Calculated properties

In2PAs [P-4m2] by DFT (PBEsol) => Voigt–Reuss–Hill shear modulus 28.74 GPa, VRH-averaged elastic modulus E 74.49 GPa, elastic tensor component C11 105.6 GPa, elastic tensor component C12 28.89 GPa, elastic tensor component C13 48.31 GPa, elastic tensor component C33 85.64 GPa
rock-salt LiBr [Fm-3m] by PET-OMAD-S (machine-learned potential) => Voigt–Reuss–Hill shear modulus 19.05 GPa, VRH-averaged elastic modulus E 47.11 GPa, elastic tensor component C11 53.88 GPa, elastic tensor component C12 17.79 GPa, elastic tensor component C44 19.74 GPa, highest Γ-point phonon frequency of the simulation cell 211.0 cm-1 [experimental value: shear modulus 14.7 GPa (rock salt, 300 K, Hill average of single-crystal elastic constants, ultrasonic pulse), Young's modulus 37.67 GPa (NaCl structure, polycrystal, 298 K, Voigt-Reuss-Hill average of single-crystal constants, from single-crystal elastic constants), C11 39.4 GPa (300 K), C12 18.7 GPa (rocksalt), C44 19.1 GPa (single crystal, 298 K)]
YGa2 [P6/mmm] by PET-OMAD-S (machine-learned potential) => Voigt–Reuss–Hill shear modulus 54.08 GPa, VRH-averaged elastic modulus E 130.1 GPa, elastic tensor component C11 172.9 GPa, elastic tensor component C12 53.73 GPa, elastic tensor component C13 32.88 GPa, elastic tensor component C33 101.2 GPa
Ga2Al [Fm-3m] by RPBE => Voigt–Reuss–Hill shear modulus 2.01 GPa, VRH-averaged elastic modulus E 5.96 GPa, elastic tensor component C11 52.57 GPa, elastic tensor component C12 43.78 GPa, elastic tensor component C44 1.12 GPa, VRH Poisson's ratio 0.479
chalcopyrite copper aluminum diselenide by PET-OMAD-S (machine-learned potential) => Voigt–Reuss–Hill shear modulus 26.76 GPa, VRH-averaged elastic modulus E 71.24 GPa, elastic tensor component C11 91.79 GPa, elastic tensor component C12 58.40 GPa, elastic tensor component C13 60.06 GPa, elastic tensor component C33 91.28 GPa
PbCa3 [Pm-3m] by DFT (PBEsol) => Voigt–Reuss–Hill shear modulus 25.60 GPa, VRH-averaged elastic modulus E 59.36 GPa, highest Γ-point phonon frequency of the simulation cell 215.6 cm-1, VRH Poisson's ratio 0.160, longitudinal wave speed c_L in a polycrystal 3.805 km/s, v_t (polycrystal) 2.422 km/s
B2NP [P3m1] by DFT (PBEsol) => Voigt–Reuss–Hill shear modulus 190.8 GPa, VRH-averaged elastic modulus E 444.6 GPa, elastic tensor component C11 459.1 GPa, elastic tensor component C12 89.26 GPa, elastic tensor component C13 62.72 GPa, elastic tensor component C33 664.8 GPa
nickel monoaluminide [R-3m] by PET-OMAD-S (machine-learned potential) => Voigt–Reuss–Hill shear modulus 61.54 GPa, VRH-averaged elastic modulus E 163.1 GPa, elastic tensor component C11 187.7 GPa, elastic tensor component C12 139.6 GPa, elastic tensor component C44 113.2 GPa, highest Γ-point phonon frequency of the simulation cell 329.4 cm-1 [experimental value: NiAl (Pm-3m): shear modulus 70 GPa (single crystal, aggregate average of measured single-crystal constants); NiAl (Pm-3m): Young's modulus 188 GPa]
rock-salt magnesium sulfide [Fm-3m] by MACE-MPA-0+D3(BJ) (machine-learned potential) => Voigt–Reuss–Hill shear modulus 60.70 GPa, VRH-averaged elastic modulus E 147.8 GPa, elastic tensor component C11 167.9 GPa, elastic tensor component C12 46.95 GPa, elastic tensor component C44 60.85 GPa, VRH Poisson's ratio 0.218
rhombohedral aluminum carbide, under an applied pressure of 4 GPa by DFT (PBEsol) => Voigt–Reuss–Hill shear modulus 118.2 GPa, VRH-averaged elastic modulus E 291.2 GPa, elastic tensor component C11 352.6 GPa, elastic tensor component C12 135.8 GPa, elastic tensor component C13 63.56 GPa
magnesium acetylide [I4/mmm] by DFT (PBEsol) => Voigt–Reuss–Hill shear modulus 35.26 GPa, VRH-averaged elastic modulus E 91.30 GPa, elastic tensor component C11 103.4 GPa, elastic tensor component C12 18.36 GPa, elastic tensor component C13 44.42 GPa
GaBP2 [R3m], (0001) in-plane biaxial strain of +2% by PBE+D3(BJ) => Voigt–Reuss–Hill shear modulus 75.83 GPa, VRH-averaged elastic modulus E 179.1 GPa, elastic tensor component C11 180.6 GPa, elastic tensor component C12 35.94 GPa, elastic tensor component C13 39.78 GPa
Au4Al3Ga5 [P-43m] by PET-OMAD-S (machine-learned potential) => Voigt–Reuss–Hill shear modulus 17.39 GPa, VRH-averaged elastic modulus E 49.07 GPa, highest Γ-point phonon frequency of the simulation cell 257.1 cm-1, mixing enthalpy with respect to Fm-3m AuGa2 and Fm-3m AuAl2 1.931 meV per atom, VRH Poisson's ratio 0.411, longitudinal wave speed c_L in a polycrystal 3.538 km/s
B1 rubidium chloride, under an applied pressure of 2 GPa by DFT (PBE) => Voigt–Reuss–Hill shear modulus 9.06 GPa, VRH-averaged elastic modulus E 24.12 GPa, elastic tensor component C11 55.34 GPa, elastic tensor component C12 7.85 GPa, elastic tensor component C44 4.12 GPa [experimental value: RbCl (B1, Fm-3m) at ambient pressure: C44 4.75 GPa (single crystal, 298 K, adiabatic); RbCl (Fm-3m) at ambient pressure: shear modulus 7.8 GPa, C11 36.4 GPa (295 K); RbCl (cubic, Fm-3m) at ambient pressure: Young's modulus 21 GPa (polycrystal, 293 K), C12 6.2 GPa (298 K)]
AlBNAs [R3m] by PET-OMAD-S (machine-learned potential) => Voigt–Reuss–Hill shear modulus 88.11 GPa, VRH-averaged elastic modulus E 220.3 GPa, elastic tensor component C11 299.0 GPa, elastic tensor component C12 81.00 GPa, elastic tensor component C13 62.92 GPa, elastic tensor component C33 310.5 GPa
rock-salt strontium oxide [Fm-3m] by DFT-LDA => Voigt–Reuss–Hill shear modulus 64.23 GPa, VRH-averaged elastic modulus E 160.1 GPa, elastic tensor component C11 210.2 GPa, elastic tensor component C12 52.37 GPa, elastic tensor component C44 55.96 GPa, VRH Poisson's ratio 0.246 [experimental value: shear modulus 58.72 GPa (rock salt, single crystal, 300 K, Hill average from single-crystal constants, ultrasonic pulse), Young's modulus 143 GPa (cubic, polycrystal, 293 K), C11 173 GPa (NaCl type, single crystal, 298 K, adiabatic), C12 43.5 GPa (rock salt, single crystal), C44 59 GPa (rock salt, single crystal), Poisson's ratio 0.21 (cubic, 293 K, polycrystal average from single-crystal data)]
CdZn2Se2Te [P3m1] by PET-OMAD-S (machine-learned potential) => Voigt–Reuss–Hill shear modulus 20.51 GPa, VRH-averaged elastic modulus E 54.46 GPa, elastic tensor component C11 84.17 GPa, elastic tensor component C12 37.77 GPa, elastic tensor component C13 33.82 GPa, elastic tensor component C33 95.55 GPa
TiSiC2 [P3m1] by PET-OMAD-S (machine-learned potential) => Voigt–Reuss–Hill shear modulus 79.68 GPa, VRH-averaged elastic modulus E 208.4 GPa, elastic tensor component C11 325.2 GPa, elastic tensor component C12 109.6 GPa, elastic tensor component C13 130.4 GPa, elastic tensor component C33 242.3 GPa
Al3BN2P2 [P-4m2], +2.4% strain applied along the [001] axis by DFT (PBEsol) => Voigt–Reuss–Hill shear modulus 92.22 GPa, VRH-averaged elastic modulus E 228.6 GPa, elastic tensor component C11 295.6 GPa, elastic tensor component C12 38.11 GPa, elastic tensor component C13 106.2 GPa, elastic tensor component C33 224.1 GPa
SnPd2Li [Fm-3m] by PET-OMAD-S (machine-learned potential) => Voigt–Reuss–Hill shear modulus 17.28 GPa, VRH-averaged elastic modulus E 49.37 GPa, elastic tensor component C11 116.2 GPa, elastic tensor component C12 115.9 GPa, elastic tensor component C44 56.78 GPa, VRH Poisson's ratio 0.429
boron nitride [P-6m2] by rev-vdW-DF2 => Voigt–Reuss–Hill shear modulus 95.91 GPa, VRH-averaged elastic modulus E 233.8 GPa, elastic tensor component C11 883.0 GPa, elastic tensor component C12 195.4 GPa, elastic tensor component C13 -0.61 GPa [experimental value: BN (zincblende, F-43m): shear modulus 399 GPa (single crystal, Brillouin scattering); BN (α, P63/mmc): Young's modulus 33.73 GPa (ceramic, 298 K, hot-pressed, perpendicular to pressing direction)]
NbAlC2 [R-3m] by PET-OMat-S (machine-learned potential) => Voigt–Reuss–Hill shear modulus 130.2 GPa, VRH-averaged elastic modulus E 329.6 GPa, elastic tensor component C11 474.0 GPa, elastic tensor component C12 111.6 GPa, elastic tensor component C13 131.0 GPa, elastic tensor component C33 417.7 GPa
rock-salt zinc oxide [Fm-3m] by DFT (PBEsol) => Voigt–Reuss–Hill shear modulus 69.46 GPa, VRH-averaged elastic modulus E 185.5 GPa, elastic tensor component C12 153.1 GPa, elastic tensor component C44 84.19 GPa, highest Γ-point phonon frequency of the simulation cell 454.6 cm-1, VRH Poisson's ratio 0.335 [experimental value: ZnO (P63mc): Young's modulus 127 GPa (ceramic, 298 K, extrapolated to zero porosity); ZnO (hexagonal, P63mc): shear modulus 45 GPa (polycrystal, 293 K); ZnO (zincite, P63mc): Poisson's ratio 0.357]
fcc strontium by DFT (PBEsol) => Voigt–Reuss–Hill shear modulus 6.45 GPa, VRH-averaged elastic modulus E 16.54 GPa, elastic tensor component C11 15.72 GPa, elastic tensor component C12 11.02 GPa, elastic tensor component C44 12.33 GPa, VRH Poisson's ratio 0.281 [experimental value: shear modulus 6.2 GPa (α (fcc)), Young's modulus 15.7 GPa (fcc, 300 K, annealed), C11 14.7 GPa (single crystal, 298 K), C12 9.9 GPa (single crystal, 298 K), C44 9.9 GPa (from measured phonon spectra), Poisson's ratio 0.28 (fcc, polycrystal, derived from measured elastic moduli)]
SnSi7 [P-4m2] by DFT (PBEsol) => Voigt–Reuss–Hill shear modulus 53.08 GPa, VRH-averaged elastic modulus E 131.6 GPa, elastic tensor component C11 162.0 GPa, elastic tensor component C12 33.90 GPa, elastic tensor component C13 57.17 GPa
Al2NP [R3m] by DFT-LDA => Voigt–Reuss–Hill shear modulus 55.63 GPa, VRH-averaged elastic modulus E 144.2 GPa, elastic tensor component C11 188.6 GPa, elastic tensor component C12 67.80 GPa, elastic tensor component C13 71.58 GPa, elastic tensor component C33 281.6 GPa
CaZnSbF [P4/nmm] by DFT (PBEsol) => Voigt–Reuss–Hill shear modulus 14.76 GPa, elastic tensor component C11 122.0 GPa, elastic tensor component C12 22.24 GPa, elastic tensor component C13 37.28 GPa, elastic tensor component C33 75.97 GPa
AuKTe [P6_3/mmc] by PET-OMAD-S (machine-learned potential) => Voigt–Reuss–Hill shear modulus 15.43 GPa, VRH-averaged elastic modulus E 39.54 GPa, elastic tensor component C11 92.14 GPa, elastic tensor component C12 48.20 GPa, elastic tensor component C13 12.44 GPa, elastic tensor component C33 22.48 GPa
B3N2As [I-4m2] by DFT (PBEsol) => Voigt–Reuss–Hill shear modulus 223.7 GPa, VRH-averaged elastic modulus E 519.4 GPa, elastic tensor component C11 564.9 GPa, elastic tensor component C12 59.03 GPa, elastic tensor component C13 132.8 GPa
HfBeSi [P6_3/mmc] by DFT (PBEsol) => Voigt–Reuss–Hill shear modulus 125.8 GPa, VRH-averaged elastic modulus E 297.2 GPa, elastic tensor component C11 325.5 GPa, elastic tensor component C12 75.56 GPa, elastic tensor component C13 87.31 GPa, elastic tensor component C33 252.8 GPa
AlPSe4 [I-4] by PET-OMat-S (machine-learned potential) => Voigt–Reuss–Hill shear modulus 9.68 GPa, VRH-averaged elastic modulus E 24.00 GPa, elastic tensor component C11 28.39 GPa, elastic tensor component C12 0.57 GPa, elastic tensor component C13 15.46 GPa, elastic tensor component C33 27.09 GPa
GeSi3 [P3m1] by DFT (PBEsol) => Voigt–Reuss–Hill shear modulus 59.03 GPa, VRH-averaged elastic modulus E 144.5 GPa, elastic tensor component C11 176.8 GPa, elastic tensor component C12 49.33 GPa, elastic tensor component C13 33.22 GPa